DFT results

| Crystal | Symmetry | Case | experimental value | Theory | Remark | Result |
|---|---|---|---|---|---|---|
| WC-type hafnium nitride | - | - | HfN (Fm-3m): formation enthalpy -369.3 kJ/mol, or -1.914 eV/atom (298 K) | DFT (r2SCAN) | - | heat of formation -1.58 eV atom⁻¹ |
| Pb2AlTaO6 | P4/mmm | - | - | DFT (r2SCAN) | - | volume per atom 12.1 Å^3/atom |
| ScNbO4 | I-4m2 | - | - | r²SCAN+rVV10 | doubtful: it includes the strain energy of another functional's geometry | heat of formation -3.40 eV atom⁻¹ |
| orthorhombic Sc5InN6 | Cmmm | -2% (001) biaxial strain | - | DFT-PBEsol | - | longest Sc–X distance (X = first-shell neighbor) 2.278 Å; strain along the (001) plane normal 1.278 % |
| rhombohedral ordered Ga1.5Al0.5O3 | R32 | R32 atomic arrangement with 50% mixed pairs | - | GFN1-xTB (tight binding) | - | volume per atom 10.3 Å^3/atom |
| monoclinic Pb5SnSe6 | P2/m | +0.8% (010) biaxial strain | - | DFT-PBE | - | strain energy per atom 1.082 meV/atom; mean in-plane stress σ∥ (positive = tensile) 0.715 GPa |
| monoclinic In5GaNAs5 | Cm | ε_[001] = +0.75%, uniaxial | - | DFT-PBEsol | - | longest N–X distance (X = first-shell neighbor) 1.984 Å; mean ε_trans -0.255 % |
| Heusler VMn2Al | Fm-3m | - | saturation moment per atom 0.485 μB (full Heusler, 5 K, magnetisation) | WC | doubtful | net magnetization 0.49 μB per atom |
| δ-titanium hydride | Fm-3m | -0.75% (110) biaxial strain | - | DFT-PBE | - | DOS within ~0.2 eV of EF 0.554 states/eV per atom; mean magnitude of the group velocity on the Fermi surface 1.930 10⁵ m/s; strain energy per atom -0.371 meV/atom; mean in-plane stress σ∥ (positive = tensile) 0.310 GPa |
| monoclinic Li8SrCdB4O12 | P2/m | - | - | MACE-MPA-0 (machine-learned potential) | - | Voigt–Reuss–Hill shear modulus 30.90 GPa; Young's modulus (Voigt–Reuss–Hill average) 81.21 GPa; isotropic Poisson ratio (VRH) 0.314; polycrystalline longitudinal sound velocity 6.241 km s⁻¹; transverse sound velocity vt of the polycrystalline aggregate 3.248 km s⁻¹; Debye temperature ΘD from the average sound velocity 491.0 K |
| trigonal Al3P2As | P3m1 | ε_[1-100] = -0.75%, uniaxial | - | DFT-PBE | - | a 3.918 Å; unit cell dimension c 19.43 Å; mass density 2.786 g/cm^3; mean NN distance 2.404 Å; minimum first-shell coordination distance d_min of As 2.432 Å; longest As–X distance (X = first-shell neighbor) 2.482 Å |
| tetragonal GdNi2In7 | I4/mmm | - | - | PBE+U | - | volume per atom 22.2 Å^3/atom |
| rhombohedral ZnIn5 | R32 | +1% (0001) biaxial strain | - | optB88-vdW | - | DOS within ~0.2 eV of EF 0.475 states/eV per atom; mean in-plane stress σ∥ (positive = tensile) 0.542 GPa |
| tetragonal Ba2FeNbO6 (barium iron niobate) | P4/mmm | -1.5% (001) biaxial strain | - | DFT-PBE | - | strain along the (001) plane normal 1.797 % |
| PdPtTe2 | P-3m1 | -1.2% uniaxial strain along [1-100] | - | DFT-PBE | - | volume per atom 22.5 Å^3/atom |
| tetragonal SnZr2NbO8 | P-4m2 | - | - | DFT-PBEsol | - | mass density 6.505 g/cm^3; mean NN distance 2.047 Å; a 3.571 Å; unit cell dimension c 10.45 Å; average distance from the Sn site to its 4 nearest neighbors 2.070 Å |
| trigonal LiInSe2 (lithium indium diselenide) | P3m1 | - | - | DFT (LDA) | - | lowest zone-center optical phonon frequency (negative if imaginary) 36.64 1/cm |
| trigonal ordered Sn0.25Si0.75O2 | P3m1 | - | - | RPBE | doubtful: it includes the strain energy of another functional's geometry | heat of formation -2.06 eV atom⁻¹ |
| Cd2SeTe | P3m1 | - | - | DFT-PBE | - | volume per atom 33.1 Å^3/atom |
| tetragonal CsHg4As3 | P4/mmm | - | - | DFT (r2SCAN) | doubtful | unit cell dimension c 10.22 Å |
| orthorhombic Y3TaO7 | Cmcm | - | - | AM05 | doubtful: it includes the strain energy of another functional's geometry | total-energy difference E − E_C2221 2.97 meV/atom |
| tetragonal MoWO5 | I4mm | - | - | optB88-vdW | - | DOS within ~0.2 eV of EF 0.424 states/eV per atom |
| monoclinic Zn4AlVO8 | P2/m | - | - | hybrid DFT (HSE06) | - | calculated energy gap 1.76 eV |
| L12 TiPt3 | Pm-3m | -2.4% biaxial strain in the (001) plane | - | AM05 | - | DOS within ~0.2 eV of EF 0.388 states/eV per atom; mean magnitude of the group velocity on the Fermi surface 2.945 10⁵ m/s; strain energy per atom 22.91 meV/atom; mean in-plane stress σ∥ (positive = tensile) -10.74 GPa |